First-principles data

HSE06+D3(BJ) predicts that a sheet of Bi2Sb4SeTe8 (C2/m) (2 layers) has a calculated band gap of 0.77 eV.
DFT-HSE06 predicts that AgAs$_2$ (P2$_1$/c, monoclinic) has a calculated band gap of 0.95 eV.
r2SCAN+D3(BJ) predicts that HfSn$_2$Se$_6$ (R$\bar{3}$, rhombohedral) has a lattice constant a of 6.609 Å and a lattice constant c of 18.82 Å.
r2SCAN+rVV10 predicts that Sc2CrH6 (Fm-3m) has a calculated smallest direct gap of 0.829 eV.
DFT-PBEsol predicts that tetragonal SrTiO3 (I4/mcm) has a bulk modulus of 182 GPa. In the lab, SrTiO3 (Pm-3m) shows a bulk modulus of 168.6 GPa (pulse-echo ultrasonics at ambient conditions).
DFT-r2SCAN gives Mg$_4$La$_4$N$_4$SO$_3$ (Cm, monoclinic) a volume of 17.5 Å³/atom.
PET-OMat-S (machine-learned potential) gives BaCaBi (P4/nmm, tetragonal) a volume of 40.3 Å³/atom.
DFT-r2SCAN gives hexagonal KAuCl2 (11-20) (P63/mmc, No. 194) (12.4 Å slab) an ionization energy of 6.04 eV.
DFT-HSE06 gives a neutral Pt vacancy defect (Vac$_\text{Pt}$) (site 1 of 3) in Sr$_2$Pt$_4$Zn$_3$Ga (P$\bar{4}$m2, tetragonal) (30-atom cell) a density of states within about 0.4 eV of the Fermi level of 0.304 states/eV per atom.
MACE-MPA-0 (machine-learned potential) gives a neutral Ge vacancy defect (Vac$_\text{Ge}$) (site 2 of 3) in La$_2$Pt$_3$AgGe$_4$ (P$\bar{4}$m2, tetragonal) (30-atom cell, from the pure elements) a formation energy of 1.49 eV.
SCAN predicts that a neutral Si vacancy defect (Vac$_\text{Si}$) (site 3 of 4) in Si$_4$C (C2/m, monoclinic) (30-atom cell, Si-rich) (remark: doubtful: it includes the strain energy of another functional's geometry) has a formation energy of 1.62 eV.
DFT-r2SCAN gives the (010) face of AgCu$_2$GaS$_4$ (Pmn2$_1$, orthorhombic) (12.7 Å film) a density of states within about 0.2 eV of the Fermi level of 0.739 states/eV per atom.
DFT-r2SCAN gives a neutral Ge antisite on the As site (Ge$_\text{As}$) in BaPd$_2$GeAs (I4/mmm, tetragonal) (30-atom cell) a mean outward shift of the defect site's first shell of neighbours of -0.019 Å and a largest shift of a host atom of 0.069 Å.
AM05 gives the (101) face of Y$_5$NiAu$_4$ (P4/mmm, tetragonal) (10.3 Å film) a density of states within about 0.2 eV of the Fermi level of 0.707 states/eV per atom.
MS-B86bl predicts that a neutral O vacancy in BaLaAl2O6 (Fm-3m) (40-atom cell) has a density of states within about 0.4 eV of the Fermi level of 0.492 states/eV per atom.
DFT-r2SCAN gives TiSn3S4Te4 (C2) a density of states within about 0.4 eV of the Fermi level of 0.353 states/eV per atom.